(100) Nb2CO2Se surface (#4), thickness t = 10.9 Å; HSE06@PBE; valence band maximum below the vacuum level: 6.80 eV
InAlNSb (R3m), (11-20) surface, 3.8 Å film; LDA; electron affinity (EA): 3.86 eV
ordered Ge1.5Si1.5N4 (#44), neutral Si vacancy defect (4-fold site), supercell size: 28 atoms; PBE; average displacement of first-nearest-neighbor atoms away from the defect site: 0.347 Å; greatest distance moved by any host atom: 0.468 Å
ordered Ga1.5Al0.5O3 (#8), neutral Al vacancy defect, supercell size: 40 atoms; r²SCAN; net μ_spin per cell: 3 μ_B; highest spin magnetic moment among all atomic sites: 0.607 μ_B
(11-20) ordered In0.5Al0.5Sb surface (#160), thickness t = 4.4 Å; PBEsol; surface energy per unit area: 0.47 J/m^2
NaGeSiN3 (#8); PBE; low-frequency dielectric constant: 9.4
AlCu (R-3m), (10-10) surface, 4.8 Å film; PBE+rVV10L; D(E) averaged from about 0.2 eV below to about 0.2 eV above EF: 0.380 states/eV per atom
intermetallic LaGa2 (#191); PBE; V/N: 24.3 Å3/atom [expt.: volume 23.71 Å³/atom (diffraction)]